Formula; Space group; Functional; Remark; Incompressibility [GPa]; observed
Al2IrRh; P4/mmm; PET-OMat-S (machine-learned potential); -; 209; -
MnTiPb2O6; P4/mmm; PET-OMat-S (machine-learned potential); -; 153; -
wurtzite AlAs; P63mc; GFN1-xTB (tight binding); -; 67; AlAs (zincblende, F-43m): bulk modulus 77 GPa
face-centered cubic Pb; -; EAM (force field); -; 45; bulk modulus 41 GPa (approximate)
NbTiLa2O7; Ama2; MACE-MPA-0 (machine-learned potential); -; 97; -
diamond cubic Si; -; PBE; -; 89; bulk modulus 98 GPa (diamond)
marcasite-type RuAs2; -; r2SCAN; -; 162; -
GaZnLa; P-6m2; SevenNet-0 (machine-learned potential); -; 53; -
monoclinic HfO2; P2_1/c; SevenNet-l3i5+D3(BJ) (machine-learned potential); -; 185; bulk modulus 195 GPa (X-ray diffraction under pressure)
InLi3; Fm-3m; revPBE; -; 24; -
ordered KI0.5Br0.5; P4/mmm; PBE+D3; -; 14; -
CoFe7; P-6m2; MACE-MPA-0 (machine-learned potential); -; 34; -
VNb2Ti2N5; R3m; MACE-MPA-0 (machine-learned potential); -; 271; -
CsCl-type InRh; -; PBE; -; 149; -
Ni; Fm-3m; PBEsol; -; 227; bulk modulus 186 GPa (300 K)
Ni3PdSi4; Pm; MACE-MPA-0 (machine-learned potential); -; 159; -
HfTiAl3C4; P-6m2; PET-OMat-S (machine-learned potential); -; 188; -
SnPb3O; Pm-3m; r2SCAN; -; 59; -
InSbPAs; Pmm2; PET-MAD-S 1.6 (machine-learned potential); -; 35; -
AlCo3Pd3Fe; P-4m2; PET-OMat-S (machine-learned potential); -; 143; -
Zn6S2Se3Te; P3m1; PET-OMAD-S+D3(BJ) (machine-learned potential); -; 68; -
NiAlCo; P3m1; EAM (force field); doubtful: it relaxed to a cell whose proportions differ from the given one's by over 8%; 88; -
BaSrTi2O6; P4/mmm; PBEsol; -; 182; -
VInLi4O6; Cm; PET-OMat-S (machine-learned potential); -; 53; -
EuBaSi4; P-3m1; PET-OMat-S (machine-learned potential); -; 55; -
Nb2SiS; Imm2; SevenNet-0 (machine-learned potential); -; 116; -
Ba3GeTe4; Pm-3m; RPBE; -; 30; -
Ta2Mo; P-3m1; PBEsol; -; 230; -
ordered Cs0.5Na0.5PbCl3; P4/mmm; PET-OMat-S+D3(BJ) (machine-learned potential); -; 20; -
WCoNiSi6; P3m1; MACE-MPA-0 (machine-learned potential); -; 159; -
BiMgRb; P4/nmm; PBEsol; -; 20; -
Sc2YBN4; I4/mmm; PET-OMAD-S (machine-learned potential); -; 159; -